First-principles data

revPBE0 predicts that GaS (space group R-3m) (-1% uniaxial strain along [11-20]) has a calculated direct band gap of 3.474 eV. When GaS (3-layer polytype, R-3m) is measured, the band gap is 2.55 eV (film, room-temperature photoluminescence). TM predicts that Au5Cu (space group P-62m) (remark: doubtful: it includes the strain energy of another functional's geometry) has a formation enthalpy of 0.02 eV atom⁻¹.